Simulation summary

| Crystal | Symmetry | System | Functional | Remark | Result | measured |
|---|---|---|---|---|---|---|
| SrCaSF2 | #123 | 2 + 2 superlattice | DFT (r2SCAN) | - | static dielectric constant 18.6 | - |
| Ca4Ag | I4/m | - | DFT (PBEsol) | - | volume 33.9 Å³/atom | - |
| La2H2ClI3 | P3m1 | - | r2SCAN+D3(BJ) | - | volume 28.2 Å³/atom | - |
| Zn2TiSnO6 | #146 | - | rev-vdW-DF2 | - | calculated smallest direct gap 2.814 eV | - |
| Bi2O2Se (bismuth oxyselenide) | #139 | - | SCAN | - | volume 18.6 Å³/atom | volume = 18.49 Å³/atom (diffraction) |
| BaCd2AgGe | #107 | - | DFT (r2SCAN) | - | density of states within about 0.2 eV of the Fermi level 0.349 states/eV per atom; Drude plasma energy (mean over directions) 4.545 eV; Drude plasma energy (in the basal plane) 4.233 eV; Drude plasma energy (along c) 5.113 eV; resistivity times mean free path, ρλ (mean over directions) 18.52 10⁻¹⁶ Ω m²; resistivity times mean free path, ρλ (in the basal plane) 19.59 10⁻¹⁶ Ω m² | - |
| PtCu | #123 | - | DFT (PBEsol) | - | calculated band gap 0.00 eV | - |
| YScGa2N4 | #12 | - | DFT (r2SCAN) | - | density 5.941 g/cm³; mean distance to the nearest neighbour 2.134 Å; lattice constant a 10.16 Å; lattice constant b 3.126 Å; lattice constant c 5.833 Å; β of the conventional cell 96.42 ° | - |
| VB3 | #166 | - | DFT (r2SCAN) | without LO-TO splitting | highest zone-center phonon 941 cm-1 | - |
| In2GaAl2As5 | I-4m2 | - | PET-OMAD-S (machine-learned potential) | - | volume 24.9 Å³/atom | - |
| Cd2SeTe | #115 | - | DFT (PBEsol) | - | volume 31.1 Å³/atom | - |
| CuAgGe2N2O2 | Pm | - | DFT (PBEsol) | - | volume 13.9 Å³/atom | - |
| YScC | P2/m | +2.4% uniaxial strain along [010] | PET-OMat-S (machine-learned potential) | - | volume 20.7 Å³/atom | - |
| ZrNbV4 | #216 | - | MACE-MPA-0 (machine-learned potential) | - | volume 15.7 Å³/atom | - |
| Ga3AlAs4 | #8 | - | GFN1-xTB (tight binding) | - | lowest optical phonon at the zone centre (negative if imaginary) 37.96 cm⁻¹ | - |
| MgPbS2 | #186 | - | hybrid DFT (HSE06) | - | calculated band gap 2.28 eV | - |
| tetragonal yttrium disilicide | - | +1.5% biaxial strain in the (001) plane | HISS | - | density of states within about 0.2 eV of the Fermi level 0.330 states/eV per atom | - |
| HfNbN2 | #187 | 3 + 3 superlattice | r2SCAN+SOC | doubtful: it includes the strain energy of another functional's geometry | formation energy -1.62 eV/atom | - |
| Ti2Pt2InSb | #122 | - | vdW-DF3-opt2 | - | volume 19.8 Å³/atom | - |
| AgAlSiSe4 | #82 | - | PET-OMAD-S (machine-learned potential) | - | bulk modulus 37 GPa | - |
| Ba4Zr3O10 | #139 | - | HISS | - | volume 15.5 Å³/atom | - |
| Ti2SSe3 | Pm | -3% uniaxial strain along [100] | DFT (LDA) | - | density of states within about 0.2 eV of the Fermi level 0.305 states/eV per atom | - |
| Y5Co4Cu | #123 | - | DFT (r2SCAN) | - | formation energy -0.15 eV/atom | - |
| Ag2HgGeS2Te2 | #5 | -3% uniaxial strain along [010] | DFT (PBEsol) | - | energy relative to the unstrained cell 1.729 meV/atom; uniaxial stress, positive in tension -0.678 GPa | - |